{"compound": "Hf2O", "space_group": "Pnnm", "method": "r²SCAN", "ΔE_f [eV/atom]": -1.92}
{"compound": "LiOH", "space_group": "P4/nmm", "method": "r2SCAN+rVV10", "atomic volume [Å³/atom]": 8.5, "measured": "volume = 9.08 Å³/atom (diffraction)"}
{"compound": "Sr4H4I3Br", "space_group": "P4mm", "method": "DD-r2SCANH with spin-orbit coupling", "calculated band gap E_g [eV]": 5.19}
{"compound": "Ba(SCN)2", "space_group": "C2/m", "method": "r2SCAN, of the electrons alone, at long wavelengths", "refractive index (RI)": 1.761, "double refraction": 0.469}